Simulation summary

Pd3Ni3GeSi2 (No. 174) was studied in SevenNet-l3i5 (machine-learned potential), where its cell volume per atom equals 13 A^3/atom.
Within PW91, SrAu2 (P6/mmm) (-1.5% biaxial strain in the (0001) plane) is found to have a mean density of states in a window of roughly ±0.2 eV centred on EF of 0.331 states/eV per atom, a Fermi velocity averaged over the Fermi surface of 7.966 10⁵ m/s, an elastic strain energy of 5.662 meV atom⁻¹ and an average of the two in-plane principal stresses (tension taken as positive) of -2.188 GPa.
As measured, unstrained Mg (P63/mmc) has a volume of 23.79 Å³/atom (diffraction). Within r²SCAN, hexagonal close-packed Mg ((10-10) biaxial strain, ε = -1.5%) is found to have a cell volume per atom of 22 A^3/atom.
MgHg5S3Se3 (No. 6) was studied in PBEsol, where its formation energy equals -0.4 eV per atom.
InAlN2 (No. 156) was studied in PET-MAD-S 1.6 (machine-learned potential), where its stiffness matrix element C44 equals 69.30 GPa.
Mg3ZrSn2O9 (No. 164) was studied in r²SCAN, where its cell volume per atom equals 13 A^3/atom.
Within PBEsol, GeSi5N8 (No. 82) ((100) biaxial strain, ε = +1.5%) is found to have an electron band mass of 0.75 m_e.
A sheet of Sn2ZrSe6 was studied in PBEsol, where its electron affinity χ equals 5.6 eV.
CdF2 (P42/mnm) (-1.2% biaxial strain in the (001) plane) was studied in PBE, where its elastic strain energy equals 1.328 meV atom⁻¹ and its average of the two in-plane principal stresses (tension taken as positive) equals -1.091 GPa.
Within PBE0@PBE, ZrSi2N4 (No. 6) is found to have a calculated direct gap Eg,dir of 4.341 eV.
InGaAlP3 (No. 8) (-1.5% [010] uniaxial strain) was studied in HSE06@PBE, where its calculated Eg equals 2.2 eV.
B4AlNAs4 (No. 160) was studied in GFN1-xTB (tight binding), where its Debye characteristic temperature from elastic data equals 639.6 K.
Co6AuGe4 (R-3m) was studied in PBE, where its formation energy equals 0.0 eV per atom.
YAg2GaH8 (No. 82) was studied in PBEsol, where its theoretical density equals 5.294 g/cm³.
Sn2Bi2Te5 (Cm) was studied in PBEsol, where its formation energy equals -0.2 eV per atom.
Within r²SCAN, KNiW2O8 (No. 164) is found to have a total magnetic moment per atom of 0.0 μB/atom.
In the lab, Ir (Fm-3m) shows a volume of 14.15 Å³/atom (diffraction). bcc Ir was studied in PBEsol, where its cell volume per atom equals 15 A^3/atom.
When unstrained LaSO (Cmce) is measured, the volume is 19.43 Å³/atom (diffraction). Within PBEsol, LaSO (Cmce) (-1.5% uniaxial strain along [100]) is found to have a cell volume per atom of 19 A^3/atom.
GaAl2As2Sb (No. 156) was studied in LDA, where its lowest q = 0 optical phonon frequency ν_opt (minus sign if imaginary) equals 51.75 cm⁻¹.
Within PBEsol, NbCrN2 (No. 123) (-1.5% [100] uniaxial strain) (remark: doubtful) is found to have an elastic strain energy of 2.851 meV atom⁻¹.
A 2D form of WSeTe was studied in PBEsol (remark: doubtful), where its IP equals 5.3 eV.
Ag3I2Br (No. 187) was studied in PBEsol (remark: doubtful), where its ⟨ε∞⟩ equals 7.226.
Li2TaNbO6 (No. 146) was studied in PBE+U, where its calculated Eg equals 3.5 eV.
Within PBE+D3, MgZnAl4O8 (No. 8) ((001) biaxial strain, ε = -1.5%) is found to have a calculated Eg of 3.5 eV.
Within PBEsol, Li2HCl (No. 166) is found to have a formation energy of -1.1 eV per atom.
Within LDA, SnGeS2 (No. 129) is found to have a stiffness matrix element C11 of 8.73 GPa, a stiffness matrix element C12 of 69.24 GPa, a stiffness matrix element C13 of 17.22 GPa, a stiffness matrix element C33 of 35.58 GPa and a stiffness matrix element C44 of 2.81 GPa.
Within PBEsol, Zn2SnGeN4 (No. 7) is found to have an electron band mass of 0.09 m_e.
Within PBE+D4, Al4Sb3Bi (No. 115) (remark: doubtful) is found to have an electron band mass of 0.14 m_e.
Within LDA, shandite-type Ni3Sn2S2 (R-3m) (at 5 GPa) is found to have a mean density of states in a window of roughly ±0.2 eV centred on EF of 0.463 states/eV per atom.
Within r²SCAN, Al4PAs3 (No. 8) is found to have a formation energy of -0.7 eV per atom.
Pb4Cr2O7 (No. 64) was studied in r²SCAN, where its largest atomic spin magnetic moment equals 2.810 μ_B.
CdZnO2 (No. 31) was studied in PBE, where its theoretical density equals 6.014 g/cm³, its ⟨dNN⟩ equals 2.051 angstrom, its lattice parameter a equals 3.442 angstrom, its cell length b equals 6.170 angstrom, its unit cell dimension c equals 5.455 angstrom and its avg. NN distance at the O site (4 neighbors) equals 2.122 angstrom.